We ran DFT (PBEsol) on trigonal Pt2ZrSc (P-3m1) and found that its density is 12.23 g/cm³ and its states at Fermi level is 0.76 per eV per atom.

When ScAlB4 (P6/mmm) is calculated with DFT (PBEsol), the logarithmic mean energy of the phonons that couple is 51.3 meV and the product of λ and the phonons' mean square energy is 1048 meV².

We ran r2SCAN meta-GGA on tetragonal YCaTe2 (P4/mmm) and found that its phonon-limited resistivity at 300 K along the best direction in r2SCAN is 25.05 μΩ cm, its ratio of the highest to the lowest resistivity by direction in r2SCAN is 1.55, its phonon-limited resistivity at 77 K by Ziman's formula in r2SCAN is 6.93 μΩ cm, its rise of the phonon-limited resistivity with temperature at 300 K in r2SCAN is 0.34 % per K, its Drude lifetime of the electrons at 300 K is 8.4 fs and its plasma energy in r2SCAN is 4.21 eV.

We ran DFT (PBEsol) on cubic Bi6NdBa (Fm-3m) and found that its rise of pressure for each kelvin at fixed volume and 300 K by PBEsol is 3.61 MPa/K and its adiabatic warming under pressure at 300 K by PBEsol is 14.9 K/GPa.

We ran PBEsol, from the optical spectrum on SrHgTl2 (P4/mmm) (wavelength: 532, thickness: 10) and found that its plasma energy of the free electrons is 7.02 eV.

Experiment gives MgB2O4 (phase not stated) a refractive index of 1.605 (at 589 nm, least principal value). We ran r²SCAN with independent particles and HSE06's gap, at long wavelengths on monoclinic MgB2O4 (magnesium metaborate) (C2/c) (gap: HSE06, wavelength: 157, thickness: 500) and found that its long-wave refractive index by independent particles is 1.66 and its long-wave birefringence by independent particles is 0.025.

When orthorhombic ZrCdCs2Se4 (Fddd) is calculated with r²SCAN with independent particles and HSE06's gap, the absorption coefficient at 589 nm is 0.00 per μm.

When tetragonal AlPd4Tm (I4/mmm) is calculated with r2SCAN meta-GGA (remark: 4f moments left out), the net moment is 0.0 μB/atom.

Experiment gives CuS (P63/mmc) a plasma energy of 4.02 eV (nanostructure, Drude fit). We ran DFT (PBEsol) on CuS (Cm) and found that its phonon-limited resistivity at 300 K along the best direction is 17.43 μΩ cm, its ratio of the highest to the lowest resistivity by direction is 12.08, its phonon-limited resistivity at 77 K by Ziman's formula is 4.88 μΩ cm, its rise of the phonon-limited resistivity with temperature at 300 K is 0.36 % per K, its Drude lifetime of the electrons at 300 K is 15.7 fs and its plasma energy in PBEsol is 3.44 eV.

We ran HSE06+D3 on rhombohedral GaPSe3 (R-3) and found that its calculated least direct gap is 2.53 eV, its density is 4.50 g/cm³ and its energy above competing phases is 44 meV/atom.

We ran HSE06, of the electrons alone, at long wavelengths on Tl3AlF6 (I4/mmm) and found that its birefringence is 0.068 and its refractive index is 1.686.

When hexagonal TaKO2 (P-6m2) is calculated with r²SCAN+rVV10, the density is 8.45 g/cm³, the energy above competing phases is 124 meV/atom and the cohesive energy is 6.11 eV/atom.

When tetragonal Sn2AuLi2 (I41/amd) is calculated with r2SCAN meta-GGA, the redness a* less yellowness b* is 14.

We ran Boltzmann equation in PET-OMat, on a structure that the potential relaxed and DFT didn't on SmHfN2Br (P3m1) (temperature: 300) and found that its share of the lattice thermal conductivity that is tunnelling between modes at 300 K by the Boltzmann equation in a learned potential is 1 %, its share of the heat-carrying phonons' scattering that is by four-phonon collisions at 300 K by the Boltzmann equation in a learned potential is 8 % and its free path beyond which half of the heat is carried at 300 K by the Boltzmann equation in a learned potential is 26.6 nm.

We ran DFT (PBEsol) on tetragonal CdAg2Pd (P4/mmm) and found that its phonon-limited resistivity at 300 K is 4 μΩ cm.

When cubic Cu3Zr3Sb4 (I-43d) is calculated with r2SCAN meta-GGA, the Fermi velocity is 2.12 10⁵ m/s.

When cubic V2Nb (Fd-3m) is calculated with DFT (PBE), the volume is 15 Å³/atom.

When CaGa2Te4 (I422) is calculated with r2SCAN meta-GGA, the density is 5.16 g/cm³, the energy above competing phases is 47 meV/atom and the cohesive energy is 3.20 eV/atom.

When Hf5Si3N (P63/mcm) is calculated with r²SCAN+rVV10, the volume is 16 Å³/atom.

When cubic BeRb2F6 (Fm-3m) is calculated with r2SCAN meta-GGA, the density is 3.35 g/cm³, the energy above competing phases is 232 meV/atom, the cohesive energy is 3.53 eV/atom and the states at Fermi level is 1.46 per eV per atom.

When tetragonal Ta3Ca2LiO10 (I-4m2) is calculated with a calculation of effective masses (r²SCAN on HSE06's structure, without spin-orbit coupling), the holes' distance to the next band at their edge is 0.03 eV, the electrons' least distance to the next band, among the states near their edge is 0.18 eV and the holes' least distance to the next band, among the states near their edge is 0.00 eV.

We ran G0W0 with spin-orbit coupling on α-cadmium chromate and found that its calculated band gap is 4.1 eV.

When hexagonal LaPbTlCl6 (P-6) is calculated with r²SCAN+rVV10, the lowest optical vibration at Γ is 14 cm⁻¹, the highest vibration at Γ, with the longitudinal shift is 253 cm⁻¹ and the mean frequency of the polar vibrations is 18 cm⁻¹.

Experimentally, SrBiO2Cl (Cmcm) has a band gap of 3.5 eV (powder). When SrBiO2Cl (Cmcm) is calculated with r²SCAN+D3, the calculated band gap is 3.9 eV.